Computed values

Al₄W₅ (space group P3̄m1) by DFT-PBEsol → cell volume per atom 15 Å^3/atom
CrRu₅ (space group Cmmm) by DFT-PBEsol → cell volume per atom 13 Å^3/atom
Pd6Cu (space group R-3) by PET-MAD-S 1.6 (machine-learned potential) → cell volume per atom 15 Å^3/atom
K₂NaLiPbO₄ (space group Cm) by DFT-r2SCAN → cell volume per atom 15 Å^3/atom
Ti₅CoZn₄ (space group P4/mmm) by PET-OMat-S (machine-learned potential) → cell volume per atom 15 Å^3/atom
β-Al2TiO5 (space group Cmcm), +2.4% biaxial strain in the (001) plane by DFT-r2SCAN → cell volume per atom 10 Å^3/atom
Co4NiPt4Cu (space group Cm) by EAM (force field) → cell volume per atom 12 Å^3/atom
Nb₂Ag (space group Fmmm) by PET-OMAD-S (machine-learned potential) → cell volume per atom 17 Å^3/atom
paramelaconite (Cu₄O₃), +0.75% uniaxial strain along [100] by DFT-r2SCAN → cell volume per atom 12 Å^3/atom; vs experiment: unstrained Cu4O3 (I41/amd): volume = 12.09 Å³/atom (diffraction)
Ni₅Cu (space group P6̄m2) by DFT-PBEsol → cell volume per atom 11 Å^3/atom
CoNiCu₄Al₄ (space group Cm), -1% uniaxial strain along [001] by DFT-r2SCAN → cell volume per atom 13 Å^3/atom
Ag₂CdGeTe₃S (space group P1), P1 order with 67% unlike pairs by DFT-r2SCAN → cell volume per atom 30 Å^3/atom
ZrGaAl₂ (space group P4/mmm) by vdW-DF2 → cell volume per atom 18 Å^3/atom
BaSrCuAsO (space group Pm), Pm order with 57% unlike pairs by r2SCAN+D4 → cell volume per atom 23 Å^3/atom
Fe (elemental iron) (space group Fm3̄m) by EAM (force field) → cell volume per atom 12 Å^3/atom; vs experiment: volume = 11.58 Å³/atom (diffraction)
Cu₄SnO₅ (space group I4/m) by DFT-PBEsol → cell volume per atom 11 Å^3/atom